Computed values

Calculations on Y3Ir (space group Pnma) with r²SCAN yield a volume of 27 Å³/atom. Calculations on a disordered solid solution of RuSi0.233Al0.767 (space group Pm-3m) with r²SCAN yield a volume of 13 Å³/atom. Calculations on bcc elemental antimony with r²SCAN+rVV10 yield a volume of 27 Å³/atom. Measurements on Sb (R-3m) find a volume of 30.20 Å³/atom (diffraction). Calculations on a disordered solid solution of MgVCrO4 (space group I4_1/a) with r²SCAN+U yield a volume of 11 Å³/atom.